{"compound": "trigonal F18 Ge2 Mn1 Tl6", "space_group": "P3̄m1", "method": "PBE+U", "cell volume per atom [Å³ per atom]": 19.9}
{"compound": "tetragonal La1 O3 Sc1", "space_group": "I4/mcm", "system": "P = 10 GPa", "method": "PBEsol", "cell volume per atom [Å³ per atom]": 12.3, "experimental value": "La1 O3 Sc1 (Pnma) at ambient pressure: volume 13.31 Å³/atom (diffraction)"}
{"compound": "Li2FeAlO4", "space_group": "Pc", "method": "PBE+U", "cell volume per atom [Å³ per atom]": 10.9}
{"compound": "orthorhombic ordered In₀.₈₇₅Ga₀.₁₂₅P₀.₅As₀.₅", "space_group": "Pmm2", "system": "biaxial ε∥ = +1.6%, (001) plane", "method": "PBE", "E(ε) − E(0) [meV atom⁻¹]": 3.037, "average in-plane stress (tensile positive) [GPa]": 1.136}
{"compound": "cubic I3 Pb1 Tl1", "space_group": "Pm3̄m", "method": "PET-OMat-S (machine-learned potential)", "cell volume per atom [Å³ per atom]": 50.6, "experimental value": "I3 Pb1 Tl1 (Cmcm): volume 40.81 Å³/atom (diffraction)"}
{"compound": "monoclinic Ni2 Pt3 Ru5", "space_group": "P2/m", "method": "MACE-MPA-0 (machine-learned potential)", "formation enthalpy [eV/atom]": 0.12}
{"compound": "trigonal Mg2 O3 Zn1", "space_group": "P3̄m1", "system": "biaxial ε∥ = +3%, (0001) plane", "method": "PBE+D3(BJ)", "E(ε) − E(0) [meV atom⁻¹]": 18.19, "average in-plane stress (tensile positive) [GPa]": 9.639}
{"compound": "monoclinic ordered In₀.₅Ga₀.₅P", "space_group": "Cm", "method": "MACE-MPA-0 (machine-learned potential)", "cell volume per atom [Å³ per atom]": 23.8}